Computed values

WPtS4 (tungsten platinum sulfide) in #187, +2% biaxial strain in the (0001) plane / DFT (PBEsol) / electronic density of states near the Fermi level (within about 0.2 eV): 0.488 states/eV per atom
RuTaO4 (ruthenium tantalum oxide) in #65 / DFT-LDA / net spin moment: 0.1 μB/atom
ordered Ta0.5Nb0.5C in #12, C2/m order / DFT (PBEsol) / electronic density of states near the Fermi level (within about 0.4 eV): 0.341 states/eV per atom
Nb2Se3Te in P3m1, +2% biaxial strain in the (0001) plane, other dimensions held / PBE+D3(BJ) / computed VBM–CBM gap: 0.0 eV
B2 RuAl / PET-OMat-S (machine-learned potential) / Hill-averaged shear modulus GH: 95.85 GPa / Hill Young's modulus EH: 247.1 GPa / C11: 282.3 GPa / C12: 151.2 GPa / C44: 123.6 GPa / Poisson's ratio from the Hill-averaged bulk and shear moduli: 0.289; vs expt.: shear modulus = 106 GPa (polycrystal, experimental column of Table 8), Young's modulus = 267 GPa (B2), Poisson's ratio = 0.28 (polycrystal, experimental column of Table 8)
TlTe (thallium telluride) in #140, +2% biaxial strain in the (100) plane / DFT (PBEsol) (remark: doubtful) / electronic density of states near the Fermi level (within about 0.4 eV): 0.301 states/eV per atom
W3S5Se in #8, +3% biaxial strain in the (001) plane, other dimensions held / PBE+D3(BJ) (remark: without LO-TO splitting) / highest optical phonon frequency at Γ: 410 cm-1
orthorhombic CaHfO3 in Pnma, +1% biaxial strain in the (100) plane / PET-OMat-S (machine-learned potential) / volume per atom: 13 Å^3/atom
KCuH3 (potassium copper hydride) in #140, +1.5% biaxial strain in the (001) plane / DFT (PBE) / energy relative to the unstrained structure: 0.526 meV per atom / mean in-plane stress σ∥ (positive = tensile): 0.670 GPa
ordered Mg0.75Cd0.25O in #221, +1% biaxial strain in the (001) plane / HSE06@PBE / computed VBM–CBM gap: 2.5 eV
SnPb5Ge6 (tin lead germanide) in #115 / PET-OMAD-S (machine-learned potential) / bulk elastic modulus: 42 GPa
AgPdCuBi in P3m1 / r2SCAN meta-GGA / electronic density of states near the Fermi level (within about 0.2 eV): 0.360 states/eV per atom / average Fermi velocity: 7.964 10⁵ m/s